How well do first-principles methods describe C6H14ClNO (P21)?

Volume: calculated: r²SCAN+rVV10 8.45 Å³/atom | expt.: 9.12 Å³/atom (293 K, diffraction)